half-Heusler titanium nickel stannide (space group F-43m, #216); PET-OMAD-S (machine-learned potential); aggregate compressional wave velocity VP 5.410 km s⁻¹; transverse sound velocity vt of the polycrystalline aggregate 3.044 km s⁻¹; Debye temperature from elastic wave velocities 393.3 K; vs measured: Debye temperature = 417 K (calorimetric, low-temperature specific heat)
Cu2SnSiO6 (space group Pmm2), on the lattice of Cu2SnGeO6; HSE06+D3(BJ); computed band gap Eg 2.82 eV
tetragonal Ti2MoSb (space group P4/mmm, #123); r2SCAN; volume per atom 17.3 Å³ per atom
LaBiO2S (space group P3m1); PET-OMAD-S (machine-learned potential); lowest ω_opt(Γ) (< 0 if imaginary) 74.61 1/cm; orientation-averaged phonon thermal conductivity at 300 K 2.712 W/m·K; lattice thermal conductivity perpendicular to the c axis at 300 K 3.027 W/m·K; κph ∥ c at 300 K 2.082 W/m·K; average lattice thermal conductivity of the isotopically pure crystal at 300 K 2.713 W/m·K
orthorhombic BaZn2AlSn (space group Fmm2, #42); LDA; computed band gap Eg 0.00 eV
cubic Sr3NF3 (space group Pm-3m, #221); r2SCAN+D3(BJ); E_f -2.98 eV per atom
Ba2Cu2CoO2S2 (space group I4/mmm), at 12 GPa; PBEsol (remark: without LO-TO splitting); maximum zone-center phonon frequency (no LO-TO splitting) 604 1/cm
triclinic ZnIn2S2Se2 (space group P1, #1); PBEsol; lowest ω_opt(Γ) (< 0 if imaginary) 71.52 1/cm
monoclinic InGeP (space group Cm, #8); LDA; computed band gap Eg 0.00 eV
AgAlSiTe4 (space group I-4); r2SCAN+D4; static relative permittivity 10.3
cubic TiW2 (space group Fd-3m, #227); r2SCAN+rVV10; volume per atom 17.0 Å³ per atom
Y2La4Pd3Pt3 (space group I4/mmm), on the lattice of Ca2La4Pd3Pt3; r2SCAN; mean density of states in a window of roughly ±0.4 eV centred on EF 0.705 states/eV per atom